DFT results

According to LDA, a two-dimensional crystal of delta-gallium selenide (layer count 3) has a conduction band minimum below the vacuum level of 4.51 eV. Experiment gives GaSe (phase not stated) an electron affinity of 3.35 eV.
According to PBE, monoclinic magnesium metagermanate (C2/m, monoclinic) has a volume of 10.5 A^3/atom. Experiment gives MgGeO3 (C2/c) a volume of 10.88 Å³/atom (293 K, diffraction).
At the rev-vdW-DF2 level, the neutral Ge self-interstitial in monoclinic Si5C4Ge (Cm, monoclinic) (30-atom host supercell) (remark: doubtful: the average over energy may be far from the value at the Fermi level itself, and can even change the other way) shows an electronic density of states near the Fermi level (within about 0.4 eV) of 0.099 states/eV per atom.
At the PBEsol+U level, cubic Sr2ZnTeO6 (Fm-3m, cubic) shows a conduction-band effective mass of 0.25 mₑ.
According to r²SCAN, TiMoAl4 (Amm2) (under -1% of biaxial strain in the (010) plane (on the ordered crystal's own axes)) has an electronic density of states near the Fermi level (within about 0.4 eV) of 0.567 states/eV per atom.
According to LDA, Ta4Fe4BiSb3 (P-43m) has a calculated energy gap of 0.78 eV.
At the PBE level, the (10-10) surface of HfZrC2 (R-3m) (5.7 Å film) shows an electronic density of states near the Fermi level (within about 0.2 eV) of 0.662 states/eV per atom.
According to PET-OMat-S (machine-learned potential), orthorhombic Co2PtCu (Pmmm, orthorhombic) (remark: without LO-TO splitting) has an ω_max(Γ) of 245 cm-1.
According to PBE+D3(BJ), a two-dimensional crystal of monoclinic CuGaI4 (C2/m, monoclinic) (layer count 2) has an energy of cleavage of 0.27 J/m².
According to SevenNet-0 (machine-learned potential), a trigonal TiMoC(11-20) slab (P3m1, trigonal) (4.5-Å-thick slab) has a specific surface energy of 2.76 J/m².
At the PBE+D3(BJ) level, a sheet of Bi2InSbS2Te4 (Pm) (2 layers) shows an energy of cleavage of 0.42 J/m².
According to PBEsol, a neutral Mn monovacancy in trigonal manganese selenide (P-3m1, trigonal) (36-atom host supercell) (remark: doubtful: the moment doesn't fit the electron count, so bands are partly filled on this k-mesh) has a net spin magnetic moment per cell of 4.674 Bohr magnetons and a maximum atom-resolved spin moment of 3.864 Bohr magnetons.